First-principles data

crystal	space group	case	measured	functional	remark	result
CaMgSn	P4/nmm	-	CaMgSn (Pnma): volume = 26.68 Å³/atom (diffraction)	LDA	-	mean atomic volume 26.1 Å3/atom
Gd2La2ON3	Pm	-	-	SevenNet-l3i5 (machine-learned potential)	-	ΔHf -1.87 eV atom⁻¹
In5AlP4As2	P3m1	under biaxial strain of +2.4% in the (0001) plane	-	r2SCAN	without LO-TO splitting	top zone-centre optical mode 421 1/cm
Hf2Co3Al	R-3m	-	-	TPSS	-	theoretical bandgap energy 0.00 eV
Hf3TiCN3	Pm-3m	-	-	SevenNet-l3i5 (machine-learned potential)	-	lowest Γ-point phonon frequency excluding acoustic modes (imaginary reported as negative) 120.2 1/cm
InGa2AlO6	R-3	under biaxial strain of -0.75% in the (0001) plane	-	PBEsol	-	lowest Γ-point phonon frequency excluding acoustic modes (imaginary reported as negative) 112.0 1/cm; average electronic part of the relative permittivity 4.043; static refractive index n(0) averaged over directions 2.011; double refraction (ne − no) -0.165
FeGeO3	Pmma	lattice fixed to that of CuGeO3	-	HSE06	-	magnetic moment per atom 0.80 Bohr magnetons per atom
Ta2Ti3C2N3	P3m1	-	-	r2SCAN	-	magnetic moment per atom 0.22 Bohr magnetons per atom
Sc4NSe3	Cmmm	-	-	MACE-MPA-0 (machine-learned potential)	-	compression modulus 92 GPa
In2Al5As4P3	R3m	-	-	r2SCAN	-	cell length a 4.036 angstrom; cell parameter along the c axis 69.41 angstrom; density 3.853 g cm⁻³; mean nearest-neighbour distance 2.447 angstrom; shortest center-to-vertex distance in the In coordination polyhedron 2.512 angstrom; longest In bond length in the first coordination shell 2.563 angstrom
CaAuSb	P6_3mc	+1.2% strain applied along the [1-100] axis	unstrained CaAuSb (P63/mmc): volume = 23.85 Å³/atom (diffraction)	r2SCAN	-	mean atomic volume 25.2 Å3/atom
SiGe7	I-42m	-	-	BEEF-vdW	-	theoretical bandgap energy 0.00 eV